First-principles data

DSH predicts that K3HCl2 [P-3m1] (on the lattice of Rb3HCl2) has a calculated minimum direct energy gap of 7.122 eV. PBEsol gives TaAu [P21/m] (on the lattice of VAu) a mean carrier speed at the Fermi energy of 5.315 10⁵ m/s. HSE06 predicts that Sc6O [P-31m] (at 1.5 GPa) has a volume of 20.7 Å³/atom. PBEsol gives zincblende cadmium(II) telluride [F-43m] (at 4 GPa) a volume of 31.6 Å³/atom. Experimentally, CdTe (F-43m) at ambient pressure has a volume of 34.01 Å³/atom (diffraction). PET-MAD-S 1.6 (machine-learned potential) gives GaAlSb2 [R3m] (-1.2% biaxial strain in the (0001) plane) a volume of 28.7 Å³/atom. LDA gives wurtz-stannite MgCu2SiSe4 (+4.5% shear strain between [010] and [100]) a calculated E_g of 0.75 eV. BEEF-vdW gives Mg2AgAlSe4 [I-42m] (+2.4% biaxial strain in the (001) plane) a strain energy per atom of 4.017 meV per atom and a ⟨σ_∥⟩ (tension positive) of 0.997 GPa. PET-OMat-S (machine-learned potential) gives inverse Heusler Fe2CoSi [F-43m] (-0.75% biaxial strain in the (001) plane) a volume of 11.0 Å³/atom. SCAN gives TiCo2Ge [Fm-3m] (+1% biaxial strain in the (110) plane) a magnetic moment of 0.50 μB per atom. Measurements on unstrained TiCo2Ge (L2_1 Heusler, Fm-3m) find a saturation moment per atom of 0.485 μB (5 K, SQUID magnetometry). r2SCAN predicts that tetragonal germanium oxide (-0.75% biaxial strain in the (110) plane) has a lattice parameter along the a axis of 4.400 Å, a length of lattice vector c of 2.849 Å, a theoretical density of 6.302 g cm⁻³, a mean nearest-neighbor separation of 1.868 Å, a minimum distance from Ge to its nearest neighbors of 1.864 Å and a first-shell Ge bond distance (max.) of 1.912 Å. In experiments on unstrained GeO2 (P42/mnm), a = 4.397, c = 2.862 Å (diffraction). In experiments on unstrained GeO2 (tetragonal, P42/mnm), the density is 6.24 g/cm³. PBEsol gives MgCdS2 [R-3m] a volume of 23.9 Å³/atom. PBEsol gives KTlO2 [R-3m] (remark: doubtful) a static relative permittivity of 13.3. vdW-DF2 gives RbMg4Sb3 [P4/mmm] an elastic stiffness constant C13 of 8.39 GPa, an elastic stiffness constant C33 of 32.06 GPa, an elastic stiffness constant C44 of 3.08 GPa, a polycrystalline Poisson's ratio ν (Hill average) of 0.311, a longitudinal wave speed c_L in a polycrystal of 3.079 km/s and a polycrystalline transverse sound velocity of 1.612 km/s. PBEsol gives YScAg4 [C2/m] (+1.5% biaxial strain in the (010) plane) a lowest ω_opt(Γ) (< 0 if imaginary) of 76.63 cm-1. PET-OMat-S (machine-learned potential) gives W2Mo2Al3Pt [Cmm2] a formation enthalpy of -0.16 eV per atom. PBEsol predicts that NaKSeO4 [I-4] has a Hill shear modulus of 5.49 GPa, an E_VRH of 15.30 GPa, an elastic stiffness constant C11 of 39.24 GPa, an elastic stiffness constant C12 of 20.96 GPa and an elastic stiffness constant C13 of 19.69 GPa. WC gives TiNbAl [P63/mmc] an electronic density of states near the Fermi level (within about 0.2 eV) of 0.472 states/eV per atom. PBE0 gives Cs2Na2OAt2 [I4/mmm] a calculated E_g of 3.06 eV. r2SCAN gives orthorhombic BeSiN2 [Pna21] (-0.8% biaxial strain in the (001) plane) a lattice parameter along the a axis of 4.931 Å, a b of 5.696 Å, a length of lattice vector c of 4.684 Å, a theoretical density of 3.288 g cm⁻³, a mean nearest-neighbor separation of 1.734 Å and a minimum distance from Be to its nearest neighbors of 1.747 Å. In the lab, BeSiN2 (Pna21) shows a = 4.977, b = 5.747, c = 4.674 Å (diffraction, on the paper's own axes). In the lab, unstrained BeSiN2 (Pna21) shows a density of 3.24 g/cm³ (298 K, X-ray). AM05 gives InSb (indium(III) antimonide) [Cmcm] (+1.2% biaxial strain in the (010) plane) a calculated E_g of 0.00 eV. Experiment gives unstrained InSb (zincblende, F-43m) a band gap of 0.17 eV (300 K). r2SCAN+SOC predicts that Ge5SSeTe3 [Cm] (+2% biaxial strain in the (001) plane, other dimensions held) has a strain energy per atom of 4.621 meV per atom and a ⟨σ_∥⟩ (tension positive) of 1.355 GPa. r2SCAN predicts that Ag2PtF6 [R-3] (remark: doubtful) has an electron effective mass of 3.80 m₀. PET-OMAD-S (machine-learned potential) gives AuSn2Sb [R-3m] a volume of 25.0 Å³/atom. r2SCAN predicts that Y3AgAl5 [P-62m] has a volume of 21.0 Å³/atom. PBEsol predicts that Mg3CdAs8 [C222] has an electron effective mass of 0.13 m₀. HSE06 gives CaCdZn2Se4 [Pmm2] a calculated E_g of 2.22 eV. TASK gives CoP (cobalt monophosphide) [I41md] an electronic density of states near the Fermi level (within about 0.2 eV) of 0.748 states/eV per atom and a mean carrier speed at the Fermi energy of 3.048 10⁵ m/s. r2SCAN predicts that K2Na2HfTe4 [C222] (remark: without LO-TO splitting) has a highest optical phonon frequency at Γ of 225 cm-1. HSE06 predicts that Be2SnZn2Se5 [Imm2] has a calculated minimum direct energy gap of 1.307 eV. HISS predicts that LiGa3As2Te2 [P-4m2] has a calculated minimum direct energy gap of 1.801 eV and a hole effective mass (harmonic mean over directions) of 0.311 m₀. mBEEF gives FePdNi [I4mm] a magnetic moment of 1.36 μB per atom. LAK predicts that Ti2RuNiAl2 [P-6m2] has an electronic density of states near the Fermi level (within about 0.2 eV) of 0.672 states/eV per atom.